DFT results

We ran HSE06 hybrid DFT on WMoRuNi (space group Pmmm) and found that its cell volume per atom is 14 Å^3/atom.
When CdRuPdIn (space group F-43m) is calculated with HSE06 hybrid DFT, the theoretical VBM–CBM gap is 0.0 eV.
We ran DFT (PBEsol) on BaHfBi$_2$ (space group R$\bar{3}$m) (remark: without LO-TO splitting) and found that its highest phonon wavenumber at q = 0 (without LO–TO splitting) is 124 cm^-1.
When Ga2PAs (space group Cm) is calculated with DFT (PBEsol), the cell volume per atom is 21 Å^3/atom.
When AgCuHgSiS4 (space group I-4) is calculated with r2SCAN meta-GGA, the lattice parameter along the a axis is 5.574 Å, the c-axis length is 10.65 Å, the volumetric mass density is 5.300 g/cc and the nearest-neighbor distance averaged over all atoms is 2.268 Å.
We ran DFT (PBEsol) on KNa$_4$Br$_5$ (space group R$\bar{3}$m) and found that its CBM effective mass is 0.32 m_0.
We ran vdW-DF3-opt2 on Ca6Cu2AuBi3 (space group Immm) and found that its cell volume per atom is 26 Å^3/atom.
When Hf$_3$Se$_2$ (space group I4/mmm) is calculated with DFT-LDA, the enthalpy of formation is -1.0 eV/atom.
When CdZn$_3$Ge$_2$O$_8$ (space group R$\bar{3}$m) (on the lattice of CdZn3Sn2O8) is calculated with HISS, the theoretical direct gap E$_g$,dir is 3.353 eV.
We ran EAM (force field) on B2 NiAl (space group Pm$\bar{3}$m) (+1% uniaxial strain along [110]) and found that its strain energy is 0.571 meV atom⁻¹ and its uniaxial tensile stress (negative in compression) is 1.631 GPa.
We ran HSE06 hybrid DFT on La$_2$Ge$_2$Se (space group R$\bar{3}$m) (+2.25% shear strain between [0001] and [11-20]) and found that its lowest zone-center optical phonon frequency (negative if imaginary) is 85.89 cm^-1.
As measured, BaMoO4 (scheelite, I41/a) has a bulk modulus of 56 GPa (high-pressure synchrotron powder X-ray diffraction). We ran DFT (PBEsol) on BaMoO$_4$ (space group I4$_1$/amd) and found that its bulk elastic modulus is 56 GPa.
We ran SevenNet-l3i5 (machine-learned potential) on Ca$_2$Au$_2$PSb (space group P3m1) and found that its cell volume per atom is 24 Å^3/atom.
When Zn$_2$GaAl$_3$O$_8$ (space group R$\bar{3}$m) (+2.4% biaxial strain in the (0001) plane, other dimensions held) is calculated with HSE06 hybrid DFT, the theoretical direct gap E$_g$,dir is 5.101 eV.
We ran r2SCAN meta-GGA on In$_7$PAs$_6$ (space group R3m) (-2% uniaxial strain along [11-20]) (remark: doubtful: the gap is so narrow that the bands may be crossed or inverted) and found that its theoretical VBM–CBM gap is 0.1 eV.
Measurements on KGaO2 (Pbca) find a volume of 15.07 Å³/atom (diffraction). We ran WC on KGaO2 (space group I-42d) and found that its cell volume per atom is 15 Å^3/atom.
We ran DFT-LDA on TaRuCo (space group P6$_3$/mmc) and found that its near-Fermi-level density of states (DOS, window half-width ≈ 0.2 eV) is 0.663 states/eV per atom.
Experiment gives GeO2 (amorphous) a longitudinal speed of sound of 3.61 km/s (290 K) and a transverse speed of sound of 2.21 km/s (290 K). Experiment gives GeO2 (rutile, P42/mnm) a Debye temperature of 773.3 K (293 K, from elastic constants, Hill average of single-crystal elastic constants, ultrasonic pulse). We ran PET-OMAD-S (machine-learned potential) on pyrite-type GeO$_2$ and found that its speed of sound (longitudinal, polycrystalline) is 8.322 km s⁻¹, its aggregate shear-wave velocity V$_S$ is 4.763 km s⁻¹ and its θ$_D$ from elastic constants is 765.8 K.
When MnGaSn (space group I4mm) (+1.5% biaxial strain in the (001) plane, other dimensions held) is calculated with HSE06 hybrid DFT, the theoretical VBM–CBM gap is 0.0 eV.
We ran r2SCAN meta-GGA on La$_6$P$_2$Se$_3$S (space group C2) (remark: without LO-TO splitting) and found that its highest phonon wavenumber at q = 0 (without LO–TO splitting) is 269 cm^-1.
We ran DFT (PBEsol) on NaRbBi$_2$Se$_4$ (space group C2) (on the lattice of NaRbBi2S4) and found that its theoretical direct gap E$_g$,dir is 0.844 eV.
We ran r2SCAN meta-GGA on CdZnSSe (space group Pm) and found that its static k value is 9.
We ran r2SCAN meta-GGA on InGaSSe$_2$ (space group Cc) (-0.5% biaxial strain in the (010) plane) and found that its strain energy is 0.289 meV atom⁻¹ and its mean in-plane stress (negative in compression) is -0.354 GPa.
We ran HSE06 hybrid DFT on FrLiHgS2 (space group I-4m2) and found that its theoretical VBM–CBM gap is 2.0 eV.